DFT results

- MnZnSb₂O₇ in C2, [010] axis strained uniaxially by -0.8%: DFT-PBE longest distance from Sb to its first shell of neighbours 2.096 Å, mean transverse strain 0.239 %
- Nb2AsP in Imm2, +1% biaxial strain in the (001) plane, other dimensions held: DFT-PBEsol (remark: doubtful) density of states within about 0.2 eV of the Fermi level 0.188 states/eV per atom
- AuIn2Sn2Sb in R3m, +2.4% biaxial strain in the (0001) plane: DFT-r2SCAN density of states within about 0.2 eV of the Fermi level 0.435 states/eV per atom, mean in-plane stress, positive in tension 1.256 GPa
- TiCoCuAg intermetallic in P4mm: DFT-PBEsol density of states within about 0.2 eV of the Fermi level 0.888 states/eV per atom, Drude plasma energy (mean over directions) 3.728 eV, Drude plasma energy (in the basal plane) 4.089 eV, Drude plasma energy (along c) 2.871 eV, resistivity times mean free path, ρλ (mean over directions) 11.36 10⁻¹⁶ Ω m², resistivity times mean free path, ρλ (in the basal plane) 9.635 10⁻¹⁶ Ω m²
- GeSb₂Te₄, 2D form: HSEsol (remark: doubtful) electron affinity 4.3 eV
- wurtzite CdS in P6₃mc, (11-20) plane strained biaxially by +2.4%, remaining dimensions unchanged: DFT (LDA) mean electron effective mass 0.10 electron masses [observed: unstrained CdS (P63mc): electron mass = 0.21 m_e (average weighted mass)]
- GaAl7As8 in C2/m: WC density of states within about 0.4 eV of the Fermi level 0.236 states/eV per atom
- titanium niobium oxide TiNbO₄ in Cmmm: DFT-r2SCAN density of states within about 0.2 eV of the Fermi level 0.548 states/eV per atom
- barium bismuth tantalum sulfide Ba₂BiTaS₆ in Fm-3m: DFT-PBEsol lowest optical phonon at the zone centre (negative if imaginary) -113.2 cm⁻¹
- Ba2TiSnO6 in P4/mmm, +1.6% biaxial strain in the (100) plane: DFT-PBEsol lattice constant c 8.227 Å, density 6.517 g/cm³, mean distance to the nearest neighbour 2.175 Å, shortest distance from Sn to its first shell of neighbours 2.013 Å, longest distance from Sn to its first shell of neighbours 2.140 Å, strain normal to the (100) plane -1.013 %
- rock-salt MgTe, relaxed from P3121: r²SCAN+D3(BJ)-ATM theoretical band gap 1.0 eV [observed: MgTe (phase not stated): band gap = 3.49 eV]
- Fe₄RhCo₃ intermetallic in P4/mmm: optB86b-vdW (remark: doubtful: it includes the strain energy of another functional's geometry) formation energy 0.0 eV per atom
- lead bismuth tantalum oxide Pb₂BiTaO₆ in Amm2, strained +3.38% in shear between [001] and [100]: DFT-r2SCAN theoretical smallest direct gap 2.307 eV
- As2GaN3 in P3m1: DFT-r2SCAN volume 16 Å³ per atom
- CuAu-ordered InGaP₂: PET-OMAD-S+D3(BJ) (machine-learned potential) elastic constant C44 45.58 GPa, Poisson's ratio (Hill average) 0.305, Vickers hardness (empirical estimate) 5.188 GPa, longitudinal speed of sound in a polycrystal 5.139 km/s, transverse speed of sound in a polycrystal 2.720 km/s, elastic Debye temperature 322.9 K
- hafnium zirconium molybdenum nitride HfZrMoN₃ in P3m1: r²SCAN+rVV10 (remark: doubtful: it includes the strain energy of another functional's geometry) formation energy -1.4 eV per atom
- titanium bromide TiBr₂, 2D form, using the ZrBr₂ cell parameters: DFT-r2SCAN ionization potential 4.6 eV
- rock-salt TaC in Fm-3m: DFT-PBEsol density of states within about 0.2 eV of the Fermi level 0.311 states/eV per atom, mean Fermi velocity 9.661 10⁵ m/s
- tungsten nitride WN₂ in Fd-3m, [001] axis strained uniaxially by +1.5%: DFT-PBE energy relative to the unstrained cell 1.005 meV/atom, uniaxial stress, positive in tension 0.856 GPa
- Zr₃Mo₃GaSn intermetallic in R3, under 6 GPa: DFT-PBEsol density of states within about 0.2 eV of the Fermi level 1.080 states/eV per atom
- RuCo2NiSi8 in Cm, at 8 GPa: GFN1-xTB (tight binding) volume 14 Å³ per atom
- SnPtS₂Se₂, 2D form, +1.6% equibiaxial in-plane strain: DFT-HSE06 theoretical smallest direct gap 1.921 eV
- Li2Ga in P-62m: DFT (LDA) formation energy -0.3 eV per atom [observed: Li2Ga (Cmcm): formation enthalpy = -73.8 kJ/mol (by direct reaction calorimetry)]
- lithium lead titanium oxide Li₂PbTiO₄ in I-4m2, under 4 GPa: PET-OMat-S+D3(BJ) (machine-learned potential) volume 12 Å³ per atom